Compound	Symmetry	Functional	Remark	V/N [Å³ per atom]	experiment
InAuSb2	P3m1	SevenNet-l3i5 (machine-learned potential)	doubtful: it relaxed to a cell whose proportions differ from the given one's by over 8%	33.6	-
Rh₃Al	Pmmn	PET-MAD-S 1.6 (machine-learned potential)	-	13.6	-
Ge4Ga4Bi4Se3S	P3m1	r2SCAN+D3(BJ)	-	27.7	-
Lu₂ZrTiO₇	Imma	MACE-MPA-0 (machine-learned potential)	-	12.3	-
TiV3C2As2	Cm	r2SCAN	-	12.1	-
TlCrOsO₆	P312	PBEsol	-	14.0	-
ScAsSe	Pnma	PET-OMAD-S (machine-learned potential)	-	19.0	-
MnFeCoPd₈	Cm	PBEsol	-	13.9	-
Sc₂S₂BrI	Pmm2	rVV10	-	27.6	-
Ca₃ScNBi₂	Immm	GAM	-	26.8	-
SnReS₄	Cm	rVV10	doubtful: the cells may differ in a second way, such as a distortion that only some of them made, so their differences needn't come from the stated change	20.9	-
Cu₃AgP₄Se₄	Pm	PBEsol	-	19.7	-
MgZnCd4S2Se4	Cm	HSE06	-	26.3	-
CaAgNi₄	I4̄m2	r2SCAN	-	13.8	-
BaWO3	Pm-3m	LAK	-	13.6	-
Hf₃TiS₈	R3̄m	rVV10	-	22.5	-
TiNbCoSi2	C2/m	r2SCAN+rVV10	-	13.8	-
GaInSe₃	Cmc2₁	SevenNet-0+D3(BJ) (machine-learned potential)	-	25.4	-
NiCo₂Se₄	C2/m	PET-OMat-S (machine-learned potential)	-	16.5	-
Zr2B	C2/m	HISS	-	16.9	-
CsAlTe2	C2/c	r2SCAN	-	42.2	-
Al₄Ga₃B₃P₈As₂	Cm	r2SCAN	-	18.0	-
AuO	I4₁/a	PBEsol	-	14.0	-
CaLa₂O₂	I4/mmm	LDA	-	29.1	-
PtAgCu₂	R3̄m	PBEsol	-	13.8	-
Ca₃SeC₃	P6̄m2	MACE-MPA-0 (machine-learned potential)	-	19.1	-
Li₂HgSnS₃Te	Cm	PET-OMAD-S+D3(BJ) (machine-learned potential)	-	23.2	-
Nb₂CoSi₂	C2/m	PET-OMat-S (machine-learned potential)	-	14.4	-
ZrGe5N8	I-4	PET-MAD-S 1.6 (machine-learned potential)	-	12.0	-
Nb₆WPd	I4/mmm	r2SCAN	-	17.3	-
CoPt	P4/nmm	PET-OMat-S (machine-learned potential)	-	13.4	CoPt (P4/mmm): volume = 13.34 Å³/atom (diffraction)
BaSrGe	F4̄3m	PET-MAD-S 1.6 (machine-learned potential)	-	39.9	-